Computed values

At the DD-r2SCANH level, wurtzite ZnTe in P63mc (-2.4% biaxial strain in the (10-10) plane) shows a calculated Eg (direct) of 2.476 eV. When ZnTe (P63mc) is measured, the band gap is 2.3 eV (nanostructure, micro-photoluminescence of single nanowires at room temperature).
At the HISS level, SrCuAgGeS₃Se in P1, #1 (P = 8 GPa) (remark: doubtful: this method may have relaxed the cell to another structure than the given one) shows a calculated E_gap of 2.1 eV.